Calculated properties

PET-OMat-S (machine-learned potential) gives Pb2ZrTiO6 (I4mm) (-1% uniaxial strain along [100]) a volume of 14.2 Å³/atom. PBE predicts that η-carbide Mo3Mn3C has a volume of 12.2 Å³/atom. r²SCAN gives Sn2ScTaO6 (Fm-3m) (at 5 GPa) a volume of 13.0 Å³/atom. EAM (force field) gives Fe2CoPd (P4/mmm) (+0.8% uniaxial strain along [100]) a volume of 12.3 Å³/atom. PET-OMat-S+D3(BJ) (machine-learned potential) predicts that GaAlAsP (Pmm2) (at 1.5 GPa) has a volume of 21.1 Å³/atom. PET-OMat-S (machine-learned potential) predicts that GeSb2Te4 (I-4m2) has a volume of 32.4 Å³/atom. When CuAlS2 (I-42d) is measured, the volume is 18.38 Å³/atom (diffraction). PET-OMat-S (machine-learned potential) gives CuAlS2 (R-3m) a volume of 18.9 Å³/atom. PBE gives HfWC2 (R-3m) (-1.2% biaxial strain in the (11-20) plane) a volume of 11.2 Å³/atom. Measurements on LiBO2 (P21/c) find a volume of 9.26 Å³/atom (diffraction). r²SCAN predicts that monoclinic LiBO2 has a volume of 9.1 Å³/atom. PBEsol predicts that Pb3C2Ge (P3m1) (uniaxially strained by +1.5% along [0001]) has a volume of 22.4 Å³/atom. PBE gives GaAlAs2 (P3m1) a volume of 23.6 Å³/atom. LDA gives TaMoSe2Te2 (P3m1) (+1.2% biaxial strain in the (0001) plane) a volume of 22.8 Å³/atom. PBEsol predicts that SrPbHf2O6 (Pmm2) has a volume of 14.1 Å³/atom. SevenNet-0 (machine-learned potential) gives Mn3NiCu2Al6 (P2/m) (at 4.5 GPa) a volume of 12.4 Å³/atom. SevenNet-l3i5 (machine-learned potential) gives Sn2Si7C (P1) ((001) plane strained biaxially by +2.4%) (remark: doubtful: it relaxed to a cell whose proportions differ from the given one's by over 8%) a volume of 20.9 Å³/atom. Experiment gives AlAs (F-43m) a volume of 22.67 Å³/atom (diffraction). PBE gives wurtzite AlAs (P63mc) a volume of 23.5 Å³/atom. PBEsol predicts that Sr2NbSnO6 (P4/mmm) has a volume of 13.4 Å³/atom. PET-MAD-S 1.6 (machine-learned potential) predicts that MgZnSe2 (P3m1) has a volume of 24.5 Å³/atom. r²SCAN gives Ti2CN (Cmmm) a volume of 9.8 Å³/atom. rSCAN gives LuCdSn (F-43m) a volume of 26.1 Å³/atom. GFN1-xTB (tight binding) gives SnSi4C5 (R3m) ((0001) plane strained biaxially by +1%) a volume of 11.9 Å³/atom. PBE predicts that FePtSb (P-62m) has a volume of 17.1 Å³/atom. PET-OMat-S (machine-learned potential) gives Na6AsPO8 (P23) (at 5 GPa) a volume of 12.8 Å³/atom. revPBE predicts that Al3GaTe4 (I422) (at 3 GPa) has a volume of 26.3 Å³/atom.